Calculated properties

With PBE, we obtain for monoclinic Ag2Si2O5 (P2) a formation energy per atom of -1.83 eV/atom.
Calculations on orthorhombic tin lead germanide (SnPbGe2) (Pmm2) (-2.4% (100) biaxial strain, out-of-plane dimension fixed) with PBEsol yield an electronic density of states near the Fermi level (within about 0.2 eV) of 0.164 states/eV per atom, an energy difference ΔE with respect to the unstrained lattice of 11.67 meV per atom and an average of the two in-plane principal stresses (tension taken as positive) of -2.753 GPa.
Calculations on cubic sodium potassium indium fluoride (Na2KInF6) (Fm-3m) with PBE0@PBE yield a computed band gap E_g of 7.27 eV.
With PBE+D3(BJ), we obtain for hexagonal chromium vanadium sulfide (CrVS4) (P-6m2) ((0001) in-plane biaxial strain of -1.5%) a strain perpendicular to the (0001) plane of 0.631 %.
With rev-vdW-DF2, we obtain for rhombohedral AgBiNCl (R3m) (at 1 gigapascals) a mean atomic volume of 19.3 Å³/atom.
Calculations on rhombohedral ordered Sn0.1Si0.9 (R3m) with PET-OMAD-S (machine-learned potential) (remark: without LO-TO splitting) yield a top zone-centre optical mode of 490 cm-1.
Calculations on B27 titanium monosilicide (+3.6% (001) biaxial strain, out-of-plane dimension fixed) with r2SCAN yield an energy difference ΔE with respect to the unstrained lattice of 39.28 meV per atom and an average of the two in-plane principal stresses (tension taken as positive) of 11.20 GPa.
Calculations on Rb4GeS4 (P-43m) with PBEsol yield a computed lowest direct bandgap of 2.217 eV.
Calculations on GeTi2O6 (C2) with PBE yield a computed band gap E_g of 3.64 eV.
Calculations on tetragonal intermetallic Mo2Co2Ni (I4/mmm) ((110) in-plane biaxial strain of +2.25%) with PBEsol yield a mean atomic volume of 12.5 Å³/atom.
With r2SCAN, we obtain for monoclinic TiC3O8 (C2) a mean distance between the titanium site and the 4 closest atoms of 1.876 Å.
Calculations on trigonal CdHgSTe (P3m1) (uniaxially strained by +1% along [0001], zero transverse strain) with PBE+D3(BJ) (remark: without LO-TO splitting) yield a top zone-centre optical mode of 249 cm-1.
With r2SCAN, we obtain for monoclinic barium nickel fluoride (Ba2Ni3F10) (C2/m) a magnetic moment of 0.00 Bohr magnetons per atom.
With PBE+D3, we obtain for tetragonal ordered Cd0.5Hg0.5Te (P-4m2) a lowest zone-center optical phonon frequency (negative if imaginary) of 23.03 cm-1.
Calculations on rhombohedral zinc zirconate (R3c) with HSE06 yield a computed band gap E_g of 5.34 eV.
Calculations on monoclinic silicon dioxide (C2/c) (uniaxial strain ε = -4.5% along [010]) with PBEsol+D3(BJ) yield a computed band gap E_g of 6.18 eV. As measured, unstrained SiO2 (amorphous, fused silica) has a band gap of 9.0 eV (298 K).
Calculations on 2H-tungsten(IV) selenide (P63/mmc) ((0001) in-plane biaxial strain of -1.2%) with GFN1-xTB (tight binding) yield an energy difference ΔE with respect to the unstrained lattice of 3.488 meV per atom and an average of the two in-plane principal stresses (tension taken as positive) of -2.538 GPa.
Calculations on orthorhombic intermetallic Ru2CuAl (Pmn21) ((001) in-plane biaxial strain of +4.5%) with PBEsol yield a mean atomic volume of 13.7 Å³/atom.
With PBE, we obtain for a sheet of VNbS4 (-2% uniaxial strain along a shortest lattice vector) an electronic density of states near the Fermi level (within about 0.2 eV) of 0.442 states/eV per atom, a spin polarization near E_F of -20.66 %, a largest local magnetic moment (spin contribution) of 0.991 μ_B, an energy difference ΔE with respect to the unstrained lattice of 3.692 meV per atom and a 2D uniaxial stress σ (positive in tension) of -1.863 N/m.
Calculations on rhombohedral intermetallic Y3Pd4 (R-3) (uniaxial strain ε = +1.5% along [0001]) with r2SCAN yield an a-axis length of 13.14 Å, a c-axis lattice parameter of 5.819 Å, a ρ_calc of 7.929 g/cc, an average nearest-neighbor distance of 2.852 Å, a minimum first-shell coordination distance d_min of Y of 2.845 Å and a maximum distance from Y to its first-shell neighbors of 3.471 Å.
With Stillinger-Weber (force field), we obtain for tetragonal ordered Cd0.5Zn0.5S (P-4m2) a mean atomic volume of 22.2 Å³/atom.
With r2SCAN, we obtain for rhombohedral intermetallic LaY (R3m) ((0001) in-plane biaxial strain of -0.5%) a strain perpendicular to the (0001) plane of 0.196 %.
Calculations on cubic lanthanum hexaboride (Pm-3m) (shear strain of +4.5% between the [110] and [001] directions) with PBE yield a lowest zone-center optical phonon frequency (negative if imaginary) of 159.5 cm-1.
Calculations on rhombohedral PbSiBi2 (R3m) with LDA yield an electronic density of states near the Fermi level (within about 0.2 eV) of 0.478 states/eV per atom and an average Fermi velocity of 6.649 10⁵ m/s.
Calculations on rhombohedral Cs3LuI3Br3 (R3m) (at 1 gigapascals) with HSE06@PBE yield a computed band gap E_g of 4.77 eV.
With PBE, we obtain for orthorhombic ordered Zr0.5Ti0.5C (Pmmn) an electronic density of states near the Fermi level (within about 0.2 eV) of 0.151 states/eV per atom.
Calculations on monoclinic HfPtS2Se2 (P2/m) with rVV10 yield a mean atomic volume of 22.9 Å³/atom.
Calculations on monoclinic indium(II) sulfide (C2/m) ((010) in-plane biaxial strain of +2%) with HSE06 yield a computed lowest direct bandgap of 1.839 eV. As measured, unstrained InS (Pnnm) has a smallest direct gap of 2.44 eV (single crystal, 300 K, optical measurements).
Calculations on rhombohedral ordered Al0.5Ga1.5O3 (R3) ((0001) in-plane biaxial strain of -1%) with PBE+D3 yield a m_h* (harmonic average over directions) of 1.439 m_0, an energy difference ΔE with respect to the unstrained lattice of 2.896 meV per atom and an average of the two in-plane principal stresses (tension taken as positive) of -4.861 GPa.
With LDA, we obtain for trigonal gallium aluminum nitride (GaAl2N3) (P-3m1) ((10-10) in-plane biaxial strain of +2.4%) a mean atomic volume of 8.8 Å³/atom.
Calculations on rhombohedral chromium(III) bromide (R-3) (uniaxial strain ε = -0.5% along [1-100]) with rev-vdW-DF2 yield a computed band gap E_g of 1.32 eV. As measured, unstrained CrBr3 (R-3) has an optical gap of 1.68 eV (4.2 K, optical absorption).
Calculations on GaZnInO4 (R3m) (at 7.5 GPa) with PBE+D3(BJ) yield a computed band gap E_g of 1.41 eV. As measured, GaZnInO4 (R-3m) at ambient pressure has a band gap of 3.27 eV (powder, optical gap).